Computed values

1. Y4PdGa3 (No. 44): r²SCAN average volume per atom 23.6 A^3/atom
2. TaNbNi2Si2 (No. 31), at 4 GPa: r²SCAN average volume per atom 13.1 A^3/atom
3. Ni3Sn4 (No. 12): PBEsol formation energy from the elements -0.30 eV/atom; vs measured: formation enthalpy -168 kJ/mol, or -0.249 eV/atom (298 K)
4. HfZrB4 (No. 191): PBEsol average volume per atom 9.9 A^3/atom
5. manganese(II) oxide (No. 8): BLYP largest local spin magnetic moment μ_spin 4.152 μB; vs measured: MnO (Fm-3m): ordered moment 4.79 μB (for Mn)
6. CdNiO2 (No. 47): PBEsol formation energy from the elements -0.65 eV/atom
7. Mg2NiO4 (No. 65): MACE-MPA-0 (machine-learned potential) bulk modulus K 108 GPa
8. Ga5Sb2AsS3 (No. 25): r2SCAN+SOC hole effective mass mh* harmonically averaged over directions 0.176 m_0
9. NbPdAg (No. 107): r²SCAN average volume per atom 16.6 A^3/atom
10. MoMnFeZn (No. 216), -1.5% biaxial strain in the (001) plane: PBEsol+SOC density of states N(E) averaged over approximately EF ± 0.2 eV 0.942 states/eV per atom, largest local spin magnetic moment μ_spin 0.702 μB, largest orbital moment magnitude on any atom 0.023 μB
11. Ag12Sn2BiSb (No. 139): r²SCAN formation energy from the elements 0.05 eV/atom
12. yttrium disilicide (No. 191), -2% uniaxial strain along [0001]: r²SCAN average volume per atom 18.9 A^3/atom; vs measured: unstrained YSi2 (P6/mmm): volume 17.71 Å³/atom (diffraction)
13. C6H3I2NSe3 (No. 2): HSE06+D3 (remark: doubtful) electron effective mass m* 1.69 m_0
14. Mg2CrTaN4 (No. 10), +1.5% uniaxial strain along [100]: r²SCAN average volume per atom 10.1 A^3/atom
15. TiSiGe (No. 38), -1.5% biaxial strain in the (010) plane: HSE06 computed bandgap energy 0.00 eV
16. Sb2TeSeS (C2/m): PET-OMat-S+D3(BJ) (machine-learned potential) average volume per atom 27.4 A^3/atom